Relaxed structures from a DFT study of 2H-MoS2 (P63/mmc) with W on 4.17% of the Mo sites (7.7×10²⁰ cm⁻³); bulk layered crystal, periodic array of neutral dopants, at the undoped r2SCAN+rVV10 lattice

They can include metastable forms, forms that only their symmetry keeps from distorting, and reference structures, such as a clean host or a free molecule. Many lattices were held, and may come from another functional.

A doped cell (23 Mo, 48 S and 1 W atoms), relaxed in r2SCAN+rVV10 on the undoped crystal's lattice:
72
Lattice="0 10.9923 0 -9.5196 5.4962 0 0 0 12.4361" pbc="T T T"
S -1.577 0.911 1.548
S -3.171 3.66 1.549
S -7.928 6.407 1.547
S -4.754 6.408 1.549
S -1.581 6.404 1.549
S -9.513 9.152 1.548
S -6.335 9.158 1.548
S -3.163 9.155 1.549
S -7.925 11.9 1.549
S -4.751 11.904 1.549
S -9.512 14.645 1.548
S -6.341 14.65 1.549
Mo -3.168 1.83 3.108
Mo -4.756 4.576 3.108
Mo -1.585 4.574 3.107
W -9.512 7.322 3.106
Mo -6.337 7.328 3.107
Mo -3.166 7.323 3.107
Mo -7.921 10.07 3.107
Mo -4.749 10.072 3.108
Mo -1.575 10.066 3.107
Mo -9.512 12.815 3.108
Mo -6.339 12.818 3.108
Mo -7.928 15.562 3.107
S -1.576 0.911 4.666
S -3.171 3.66 4.667
S -7.929 6.408 4.665
S -4.754 6.409 4.665
S -1.581 6.404 4.666
S -9.513 9.151 4.665
S -6.335 9.157 4.666
S -3.163 9.155 4.666
S -7.925 11.9 4.666
S -4.751 11.904 4.667
S -9.512 14.646 4.666
S -6.342 14.651 4.666
S -3.173 1.832 7.767
S 0 1.832 7.768
S -7.933 4.58 7.768
S -4.76 4.58 7.768
S -1.587 4.58 7.768
S -6.347 7.329 7.768
S -3.173 7.328 7.768
S 0 7.328 7.768
S -7.933 10.076 7.768
S -4.76 10.077 7.768
S -1.587 10.076 7.768
S -6.347 12.825 7.768
Mo -1.587 0.916 9.326
Mo -6.347 3.664 9.326
Mo -3.173 3.664 9.326
Mo 0 3.664 9.326
Mo -7.933 6.412 9.326
Mo -4.76 6.412 9.326
Mo -1.587 6.412 9.326
Mo -6.346 9.161 9.326
Mo -3.173 9.161 9.326
Mo 0 9.16 9.326
Mo -7.933 11.909 9.326
Mo -4.76 11.909 9.326
S -3.173 1.832 10.884
S 0 1.832 10.884
S -7.933 4.58 10.884
S -4.76 4.58 10.884
S -1.587 4.58 10.884
S -6.346 7.329 10.885
S -3.173 7.328 10.884
S 0 7.328 10.884
S -7.933 10.077 10.884
S -4.76 10.077 10.884
S -1.587 10.076 10.884
S -6.346 12.824 10.884
